First-principles data

Experiment gives CeB6 (Pm-3m) a C11 of 473 GPa (single crystal, 200 K, ultrasonic) and a C12 of 19 GPa (CsCl-type). When cerium hexaboride (space group Pm3̄m) is calculated with vdW-DF2, the isotropic shear modulus is 125 GPa, the isotropic modulus of elasticity E is 297 GPa, the Poisson coefficient ν in the isotropic approximation is 0.188, the single-crystal elastic constant C11 is 440 GPa, the single-crystal elastic constant C12 is 18.3 GPa and the single-crystal elastic constant C13 is 18.3 GPa.
Experimentally, BiSBr (Pnma) has a volume of 26.00 Å³/atom (diffraction). We ran r²SCAN+D3 on demicheleite-(Br) (bismuth sulfobromide) and found that its atomic volume is 27 Å³ per atom.
In experiments on TiN (Fm-3m), the shear modulus is 176.2 GPa, the Young's modulus is 440 GPa, the Poisson's ratio is 0.25, the C11 is 625 GPa (cubic) and the C12 is 165 GPa (cubic). When rock-salt TiN (space group Fm-3m) is calculated with LDA, the isotropic shear modulus is 214 GPa, the isotropic modulus of elasticity E is 525 GPa, the Poisson coefficient ν in the isotropic approximation is 0.228, the single-crystal elastic constant C11 is 696 GPa, the single-crystal elastic constant C12 is 135 GPa and the single-crystal elastic constant C13 is 135 GPa.
When tetragonal bismuth oxide bromide is calculated with LDA (remark: the highest polar mode's), the ω_TO(Γ) is 461 cm^-1.
We ran HSE on LiN3 (space group C2/m) and found that its atomic volume is 11 Å³ per atom.
As measured, MnWO4 (P2/c) has an ordered moment of 4.6 μB (for Mn, at a low temperature, by neutron powder diffraction, on a polycrystal). We ran RPBE on manganese tungstate (space group P2/c) and found that its spin moment per Mn atom is 4.06 Bohr magnetons.
As measured, ThS (Fm-3m) has a formation enthalpy of -100 kcal/mol (298 K). When NaCl-type thorium monosulfide is calculated with rev-vdW-DF2, the formation energy is -1.9 eV atom⁻¹.
Measurements on ZnSe (F-43m) find a band gap of 2.58 eV (sphalerite, at Γ). When sphalerite zinc selenide (r2SCAN-optimized structure) is calculated with HISS, the calculated E_g^dir is 2.86 eV.
When Li2B4O7 (I41cd) is measured, the volume is 8.85 Å³/atom (diffraction). When LTB (space group I4₁cd) is calculated with rVV10, the atomic volume is 9 Å³ per atom.
In experiments on Cu2CdSnSe4 (I-42m), the band gap is 0.96 eV (tetragonal). We ran r²SCAN0 on stannite Cu2CdSnSe4 (space group I-42m) and found that its calculated electronic band gap is 1.6 eV.
We ran GGA-PBE on TlSe-type thallium indium diselenide and found that its bulk modulus B is 22 GPa.
We ran r²SCAN on PbFeO(BO₃) (space group Pnma) and found that its formation energy is -1.9 eV atom⁻¹.
Measurements on AlN (P63mc) find a refractive index of 2.15 (infrared). We ran r²SCAN on wurtzite aluminum nitride (geometry: r2SCAN-rVV10) (remark: of the electrons alone, at long wavelengths) and found that its real part of the refractive index is 2.05 and its Δn is 0.0467.
We ran GGA-PBEsol on ZnAs (space group Pbca) and found that its formation energy is -0.1 eV atom⁻¹.
As measured, Ba2Cu3O4Cl2 (I4/mmm) has a = 5.517, c = 13.808 Å (diffraction). When Ba2Cu3O4Cl2 (space group I4/mmm) is calculated with r²SCAN+D3, the lattice parameter along the a axis is 5.490 angstrom and the c lattice constant is 13.857 angstrom.
Measurements on Na2Ti2Sb2O (I4/mmm) find a volume of 20.40 Å³/atom (diffraction). We ran BEEF-vdW on Na₂Ti₂Sb₂O (space group I4/mmm) and found that its atomic volume is 21 Å³ per atom.